DFT results

At the B3LYP level, Ru2VGe in Fm-3m shows a lattice parameter a of 6.047 Å.

According to r2SCANh, BiCdO$_{2}$Cl in P2$_{1}$/m has a lattice parameter a of 6.116 Å, a b-axis length of 4.138 Å, a lattice parameter c of 7.598 Å and an angle β between lattice vectors a and c of 100.75 degrees. Measurements on it find a = 7.588, b = 4.14, c = 6.059 Å (293 K, powder X-ray diffraction, on the paper's own axes).

At the OFR2 level, Cu2ZnSiS4 in Pmn21 shows a lattice parameter a of 7.282 Å, a b-axis length of 6.374 Å and a lattice parameter c of 6.094 Å. In the lab, it shows a = 7.437, b = 6.4, c = 6.139 Å (296 K, diffraction, on the paper's own axes).

At the DFT-PBE level, ytterbium chloride (YbCl$_{2}$) in Pbca shows a lattice parameter a of 6.732 Å, a b-axis length of 13.221 Å and a lattice parameter c of 6.946 Å. When it is measured, a = 6.7, b = 13.18, c = 6.96 Å (diffraction, on the paper's own axes).

At the DFT-PBE level, cubic ZrN shows a lattice parameter a of 4.595 Å. Experiment gives it a = 4.61 Å (rock salt).

At the DFT-PBEsol level, CsCl-type TmAu in Pm$\bar{3}$m shows a lattice parameter a of 3.495 Å. Measurements on it find a = 3.52 Å (diffraction).

At the DFT-r2SCAN level, Hg3AsS4Br in P63mc shows a lattice parameter a of 7.502 Å and a lattice parameter c of 9.620 Å. Measurements on it find a = 7.43, c = 9.364 Å (hexagonal).

At the vdW-DF3-opt2 level, cubic Co$_{3}$O$_{4}$ shows a lattice parameter a of 8.045 Å. In the lab, it shows a = 8.084 Å (spinel).

At the vdW-DF-cx level, Ba$_{3}$GeS$_{5}$ in Pnma shows a lattice parameter a of 11.872 Å, a b-axis length of 9.531 Å and a lattice parameter c of 8.518 Å. In experiments on Ba3GeS5 (Pnma), a = 12.053, b = 9.55, c = 8.598 Å (296 K, diffraction, on the paper's own axes).

At the revPBE level, cubic Laves phase NdIr$_{2}$ shows a lattice parameter a of 7.724 Å. In experiments on it, a = 7.605 Å (C15 Cu2Mg type).

At the r2SCAN+D4 level, Cr3Si in Pm-3n shows a lattice parameter a of 4.488 Å. Experiment gives Cr3Si (Pm-3n) a = 4.555 Å (A15).

According to vdW-DF-cx, 1T-CrTe2 in P-3m1 has a lattice parameter a of 3.770 Å and a lattice parameter c of 6.016 Å. Experimentally, it has a = 3.796, c = 6.026 Å (1.6 K, neutron powder diffraction).

At the DFT-PBEsol level, EuZnGeS$_{4}$ in Fddd shows a lattice parameter a of 12.038 Å, a b-axis length of 20.026 Å and a lattice parameter c of 20.021 Å. As measured, it has a = 12.234, b = 20.398, c = 20.682 Å (296 K, diffraction, on the paper's own axes).

According to DFT-HSE06, orthoferrite YbFeO$_{3}$ in Pnma has a lattice parameter a of 5.549 Å, a b-axis length of 7.589 Å and a lattice parameter c of 5.228 Å. As measured, it has a = 5.557, b = 7.57, c = 5.231 Å (powder XRD, on the paper's own axes).

At the revTPSS level, minium (Pb$_{3}$O$_{4}$) shows a lattice parameter a of 8.898 Å and a lattice parameter c of 6.696 Å. In the lab, it shows a = 8.815, c = 6.565 Å (minium, 298 K, X-ray diffraction).

At the BLYP level, bcc V shows a lattice parameter a of 3.025 Å. Experiment gives it a = 3.023 Å (bcc, 298 K, X-ray diffraction).